DFT results

We ran PET-MAD-S 1.6 (machine-learned potential) on Br2 Cl4 Cs2 Ge1 Sn1 in I4/mmm, No. 139 and found that its volume is 33.5 Å³/atom.
In the lab, unstrained Ru (P63/mmc) shows a volume of 13.55 Å³/atom (diffraction). When hcp Ru in P63/mmc (+0.5% biaxial strain in the (0001) plane) is calculated with optB88-vdW, the volume is 14.1 Å³/atom.
We ran DFT-LDA on Bi1 Cs1 O3 in Pm-3m, No. 221 and found that its volume is 16.3 Å³/atom.
We ran MACE-MPA-0+D3(BJ) (machine-learned potential) on NbOI2 in C2 (-3% uniaxial strain along [001]) and found that its volume is 27.1 Å³/atom.
We ran r2SCAN meta-GGA on cobalt aluminide (CoAl) in P-6m2, No. 187 and found that its volume is 12.1 Å³/atom.
We ran DFT (PBEsol) on O6 Sn1 Sr1 Ti2 in P4mm, No. 99 and found that its volume is 12.1 Å³/atom.
When C1 Ge1 Si2 in R3m, No. 160 is calculated with revPBE, the volume is 15.7 Å³/atom.
When Al3 Ga1 N6 Sc2 in Cm, No. 8 (uniaxial strain ∥ [001]: +1%) is calculated with DFT (PBEsol), the volume is 11.8 Å³/atom.
When Zr3WO8 in P1 is calculated with DFT (PBE), the volume is 11.6 Å³/atom.
We ran revPBE+D3(BJ) on Ga4 P1 Sb3 in P-43m, No. 215 and found that its volume is 26.1 Å³/atom.
We ran MACE-MPA-0 (machine-learned potential) on niobium oxide arsenate (NbAsO5) in P4/nmm, No. 129 and found that its volume is 13.8 Å³/atom.
When Ag6 In1 Sn1 in P4/mmm, No. 123 is calculated with MACE-MPA-0 (machine-learned potential), the volume is 19.3 Å³/atom.
In the lab, unstrained SiC (27-layer polytype, R3m) shows a volume of 10.34 Å³/atom (diffraction). When 4H-silicon carbide ((11-20)-plane biaxial strain: +0.8%) is calculated with EDIP (force field), the volume is 10.5 Å³/atom.
When N2 Nb1 Ta1 in C2/m, No. 12 is calculated with r2SCAN meta-GGA, the volume is 10.8 Å³/atom.
When ZnCd3O4 in P-43m is calculated with r2SCAN+rVV10, the volume is 14.9 Å³/atom.
When Au1 La1 in Cmcm, No. 63 is calculated with PET-OMat-S (machine-learned potential), the volume is 27.9 Å³/atom.
Experimentally, unstrained TiO2 (P42/mnm) has a volume of 10.41 Å³/atom (diffraction). When titania-B ((001)-plane biaxial strain: -3%) is calculated with DFT-LDA, the volume is 11.2 Å³/atom.
We ran DFT-LDA on Mo2 Se3 Te1 in P-3m1, No. 164 and found that its volume is 20.9 Å³/atom.
When In6N2As3Sb in P3m1 (-1% uniaxial strain along [11-20]) is calculated with DFT-LDA, the volume is 23.7 Å³/atom.
When Ba1 C1 Pd2 S1 in P4mm, No. 99 is calculated with PET-MAD-S 1.6 (machine-learned potential), the volume is 18.8 Å³/atom.
We ran PET-OMAD-S (machine-learned potential) on Ti2ZrVSi4 in Pmmm and found that its volume is 14.6 Å³/atom.
We ran DFT-LDA on Be5 Co1 O6 in Cm, No. 8 (remark: not the ground state) and found that its volume is 7.3 Å³/atom.
Experiment gives unstrained SrTiO3 (Pm-3m) a volume of 11.85 Å³/atom (diffraction). We ran r2SCAN meta-GGA on cubic STO in Pm-3m, No. 221 ((001)-plane biaxial strain: +1%) and found that its volume is 12.2 Å³/atom.
We ran DFT (PBEsol) on silver metagermanate (Ag2GeO3) in Cmc21, No. 36 and found that its volume is 14.0 Å³/atom.